Computed values

Formula  Symmetry  System  Functional  Volume per atom [Å³ per atom]  lab value
Cs2GeI6Sn  P4/m, tetragonal  -3% [100] uniaxial strain  PBEsol  42  -
SnO2  P42/nmc  -  PBEsol  11  SnO2 (P42/mnm): volume 11.91 Å³/atom (diffraction)